When cubic SrTiO3 [Pm-3m] (-2.4% biaxial strain in the (111) plane) is calculated with DFT-PBEsol (remark: without LO-TO splitting), the highest zone-center phonon is 593 cm-1. In the lab, unstrained SrTiO3 (cubic perovskite, Pm-3m) shows a highest zone-centre phonon of 546 cm⁻¹ (earlier experimental reports).

When Rh3Ni5 [I-4m2] is calculated with DFT-r2SCAN (remark: doubtful; without LO-TO splitting), the highest zone-center phonon is 258 cm-1.

When MgTi3Ir2NiIn2 [Amm2] is calculated with SevenNet-0 (machine-learned potential) (remark: without LO-TO splitting), the highest zone-center phonon is 290 cm-1.

We ran PET-OMat-S (machine-learned potential) on HgMg2S3 [P3m1] (remark: without LO-TO splitting) and found that its highest zone-center phonon is 357 cm-1.